Q: What does PBEsol give for orthorhombic CZSiS (-3.6% biaxial strain parallel to (001), zero out-of-plane strain) (remark: doubtful)?
A: The strain energy per atom is 32.50 meV/atom.

Q: What does r2SCAN give for rhombohedral Ga<sub>2</sub>B<sub>3</sub>N<sub>4</sub>As (R3m) (under biaxial strain of -1.2% in the (0001) plane)?
A: The calculated band gap is 0.00 eV.

Task: estimate the r2SCAN result for hcp Ru (P63/mmc) (+2.25% biaxial strain in the (10-10) plane, other dimensions held).
Answer: density of states N(E) averaged over approximately E<sub>F</sub> ± 0.2 eV 0.848 states/eV per atom, mean magnitude of the group velocity on the Fermi surface 6.298 10⁵ m/s, strain energy per atom 32.86 meV/atom and mean biaxial stress (tension positive) 16.53 GPa

Task: estimate the r2SCAN result for hexagonal ZrN (zirconium(III) nitride) (P6<sub>3</sub>/mmc) (under biaxial strain of +1.6% in the (0001) plane).
Answer: atomic volume 12.4 Å3/atom
Experiment gives unstrained ZrN (Fm-3m) a volume of 11.99 Å³/atom (diffraction).

Q: What does PET-OMat-S (machine-learned potential) give for an isolated sheet of AsBrCd₂ (+2.4% uniaxial strain in its plane, at right angles to a shortest lattice vector, other dimensions held)?
A: The strain energy per atom is 3.112 meV/atom and the uniaxial stress (tension positive) is 0.921 N/m.

Q: What does PBEsol give for trigonal PtNiGe<sub>3</sub> (P3m1)?
A: The bulk resistivity × MFP, c direction is 10.48 10⁻¹⁶ Ω m².

Task: estimate the PBEsol result for rhombohedral LaScB<sub>2</sub>O<sub>6</sub> (R-3) (uniaxial strain ε = -0.75% along [11-20]) (remark: doubtful).
Answer: harmonic mean of the directional hole effective masses 1.778 mₑ

Q: What does PBE give for WMnB8 (P2/m)?
A: The net magnetic moment μ is 0.06 μB/atom.

Q: What does SevenNet-0 (machine-learned potential) give for rhombohedral tetraaluminium tricarbide?
A: The formation energy is -0.15 eV atom⁻¹.
In the lab, it shows a formation enthalpy of -209 kJ/mol (298 K).

Q: What does PBEsol give for monoclinic MgSn<sub>2</sub>ZnTe<sub>4</sub> (Pm) (pressure: 3 GPa)?
A: The density is 5.843 g cm⁻³, the average nearest-neighbor distance is 2.715 Å and the mean Sn-site bond distance (CN = 4) is 3.034 Å.

Q: What does MACE-MPA-0 (machine-learned potential) give for orthorhombic PrMnCo (Ima2) (remark: doubtful: it relaxed to a cell whose proportions differ from the given one's by over 8%)?
A: The bulk modulus B<sub>0</sub> is 76 GPa.

Task: estimate the PET-OMAD-S+D3(BJ) (machine-learned potential) result for orthorhombic In<sub>5</sub>Al<sub>2</sub>NAs<sub>6</sub> (Imm2).
Answer: lowest ω<sub>opt</sub>(Γ) (< 0 if imaginary) 33.47 cm^-1